Computed values

Task: estimate the PBE+U result for orthorhombic Ca3Mn2InO8 [Pmm2].
Answer: magnetic moment 0.50 μ_B/atom

Q: What does DFT-PBEsol give for HfSiC2 [P63mc]?
A: The me* is 0.48 m₀.

Q: What does DFT-PBEsol give for CuZr [Cm]?
A: The shortest Cu–X distance (X in the first shell) is 2.517 Å and the maximum distance from Cu to its first-shell neighbors is 3.205 Å.

Task: estimate the DFT-PBE result for K2LiOs2O6 [R-3] (on the lattice of Rb2LiOs2O6).
Answer: magnetic moment 0.09 μ_B/atom

Q: What does DFT-PBEsol give for Ag2As2S3Te3 [Cm] (on the lattice of Ag2Sb2S3Te3)?
A: The DOS within ~0.2 eV of EF is 0.333 states/eV per atom.

Q: What does GFN1-xTB (tight binding) give for trigonal InGaAlP3 [P3m1]?
A: The B0 is 71 GPa.

Q: What does DFT-PBEsol give for orthorhombic GeSb2SeTe3 [Imm2]?
A: The V/N is 30.1 Å^3/atom.

Q: What does EAM (force field) give for 2H-Ag?
A: The c44 is 22.20 GPa, the Hill-averaged Poisson ratio is 0.369, the aggregate compressional wave velocity VP is 3.734 km s⁻¹, the isotropic aggregate VS is 1.701 km s⁻¹ and the Debye temperature from elastic wave velocities is 221.1 K.
In experiments on Ag (Fm-3m), the Poisson's ratio is 0.38 (bulk), the longitudinal speed of sound is 3.65 km/s (isotropic), the transverse speed of sound is 1.61 km/s (polycrystal, 295 K) and the Debye temperature is 215 K (representative value).

Q: What does PBE+D3(BJ) give for WMoSe4 [P-3m1] (-1.5% uniaxial strain along [11-20])?
A: The V/N is 19.6 Å^3/atom.

Task: estimate the DFT-PBE result for orthorhombic Ta2IrCo5 [Amm2].
Answer: DOS within ~0.2 eV of EF 0.843 states/eV per atom

Task: estimate the DFT-PBEsol result for Hf6NiSb2 [P-62m] (+1% biaxial strain in the (0001) plane).
Answer: V/N 20.2 Å^3/atom

Task: estimate the DFT-PBE result for a two-dimensional crystal of ordered YCI0.5Br0.5 (-1% uniaxial strain along a shortest lattice vector).
Answer: in-plane transverse strain 0.110 %

Q: What does DFT-r2SCAN give for KTaO3 [Pm-3m] (started as P4/mbm)?
A: The formation enthalpy is -2.95 eV atom⁻¹.
When KTaO3 (Pm-3m) is measured, the formation enthalpy is -1408 kJ/mol (perovskite, powder, calorimetry).

Task: estimate the DFT-PBE result for zinc-blende InP (+1% biaxial strain in the (001) plane, other dimensions held).
Answer: energy relative to the unstrained structure 2.109 meV/atom and average in-plane stress (σxx + σyy)/2 (tensile > 0) 1.266 GPa

Task: estimate the DFT (LDA) result for a two-dimensional crystal of InTe (on the lattice of InSe).
Answer: E_vac − E_CBM 3.85 eV

Task: estimate the DFT-PBE result for Sn4Ge9Si3 [Cm] (-1% biaxial strain in the (100) plane).
Answer: computed band gap Eg 0.00 eV

Q: What does DFT-PBE give for rhombohedral CdBe4S4Te [R3m]?
A: The hole effective mass (harmonic mean over directions) is 0.349 m₀.

Task: estimate the DFT-PBE result for MgAgAs-type LuAuSn (at 1 GPa).
Answer: DOS within ~0.2 eV of EF 0.079 states/eV per atom

Q: What does WC give for orthorhombic CoPd3Ge2 [Amm2]?
A: The magnetic moment is 0.26 μ_B/atom.

Task: estimate the DFT-PBEsol result for trigonal Au5AgSn6 [P-3m1].
Answer: V/N 22.5 Å^3/atom

Task: estimate the MACE-MPA-0+D3(BJ) (machine-learned potential) result for trigonal ordered Hf0.8Zr0.2Se2 [P-3m1] (+1.2% biaxial strain in the (0001) plane).
Answer: V/N 24.5 Å^3/atom

Q: What does PBE0+SOC give for B8 BaO (-0.5% biaxial strain in the (0001) plane)?
A: The computed band gap Eg is 4.53 eV.
Experimentally, unstrained BaO (rocksalt, Fm-3m) has a band gap of 4.0 eV.

Task: estimate the DFT-PBE result for Si2CGe [P3m1] (-1.5% uniaxial strain along [0001]).
Answer: lattice parameter a 3.484 Å, c 23.41 Å, mass density 3.802 g cm⁻³, ⟨dNN⟩ 2.060 Å, shortest Si–X distance (X in the first shell) 1.889 Å and maximum distance from Si to its first-shell neighbors 2.351 Å

Q: What does PET-OMat-S (machine-learned potential) give for orthorhombic Au4PbGeP4 [Amm2] (+0.75% biaxial strain in the (010) plane)?
A: The V/N is 21.2 Å^3/atom.

Q: What does DFT-PBEsol give for FeMoSi2 [P21]?
A: The magnetic moment is 0.07 μ_B/atom.

Task: estimate the TPSS result for willemite-II Si3N4 [I-43d] (at 3 GPa).
Answer: V/N 9.5 Å^3/atom
As measured, Si3N4 (P63/m) at ambient pressure has a volume of 10.40 Å³/atom (295 K, diffraction).

Q: What does DFT-r2SCAN give for HfZr3O8 [C222]?
A: The V/N is 14.2 Å^3/atom.

Task: estimate the rigid-ion Morse (force field) result for Mg3ZnO4 [Pm-3m] (+1.6% biaxial strain in the (001) plane).
Answer: V/N 9.6 Å^3/atom

Task: estimate the SCAN result for monoclinic Bi2ScAlO6 [C2/m] (remark: doubtful: it includes the strain energy of another functional's geometry).
Answer: formation enthalpy -2.28 eV atom⁻¹

Q: What does Tersoff (force field) give for GeSi2 [C2/m] (-3% biaxial strain in the (001) plane)?
A: The V/N is 19.9 Å^3/atom.

Task: estimate the PET-OMAD-S (machine-learned potential) result for tetragonal Pb2MgH6 [I4/mmm] (remark: without LO-TO splitting).
Answer: top zone-centre optical mode 1188 cm-1

Task: estimate the DFT-PBE result for tetragonal GeInSbS4 [I-4m2].
Answer: mass density 4.557 g cm⁻³, ⟨dNN⟩ 2.610 Å, lattice parameter a 5.480 Å, c 10.62 Å and ⟨dNN⟩ (In site, 6-fold coordination) 2.685 Å